{"formula": "La4Zn2O(001)", "sg": "No. 139", "xc": "DFT (r2SCAN)", "WF [eV]": 2.12}
{"formula": "Ga4As3P", "sg": "No. 215", "xc": "G0W0 with spin-orbit coupling", "computed E_g [eV]": 1.71, "observed": "Ga4As3P (alloy, F-43m): band gap = 1.72 eV (film, photoluminescence)"}
{"formula": "NpPt4Ag", "sg": "No. 216", "xc": "r²SCAN+rVV10", "computed E_g [eV]": 0.00}
{"formula": "Sc2Te3", "sg": "No. 71", "xc": "hybrid DFT (HSE06)", "V/N [Å3/atom]": 30.6, "observed": "Sc2Te3 (Fddd): volume = 29.41 Å³/atom (298 K, diffraction)"}
{"formula": "TbCu2In", "sg": "Fm-3m", "case": "(331) surface", "xc": "r²SCAN+rVV10", "surface formation energy [J/m^2]": 1.65}
{"formula": "Sc2BiTe", "sg": "No. 57", "xc": "DFT (r2SCAN)", "electron–phonon coupling constant times mean square phonon energy in r2SCAN [meV²]": 83, "ω_log (r2SCAN) [meV]": 17.6}
{"formula": "LiSb4Se7", "sg": "No. 164", "xc": "Meep, on r²SCAN+rVV10", "wire grid polarizer contrast ratio at 248 nm [dB]": 23.1, "pass-axis transmittance of the wire grid at 248 nm [%]": 54}
{"formula": "L21 Ni2MnSb", "case": "j: 1.2, double counting: fixed, bands: r2scan, kelvin: 600", "xc": "r²SCAN+DMFT at 600 K with J = 1.2 eV and a fixed double counting", "remark": "sensitive to the assumed scattering", "paramagnetic PF (DMFT, 600 K) [μW/(cm K²)]": 3.6}
{"formula": "NaCu4Sb2", "sg": "R-3m", "xc": "r²SCAN+rVV10", "V/N [Å3/atom]": 18.5}
{"formula": "Ga3Te(10-11)", "sg": "No. 166", "xc": "DFT (PBEsol)", "WF [eV]": 4.29}
{"formula": "Tl2Ti2O5", "sg": "C2/m", "xc": "the Bethe-Salpeter equation for an X-ray absorption spectrum (on r²SCAN's bands)", "remark": "at one of O's 3 sites", "X-ray absorption cross section at the first maximum of the oxygen K edge from the Bethe–Salpeter equation [Mb]": 2.34}
{"formula": "Fe7Ti5O18", "sg": "No. 1", "xc": "r²SCAN+U", "ΔE_f [eV per atom]": -2.43}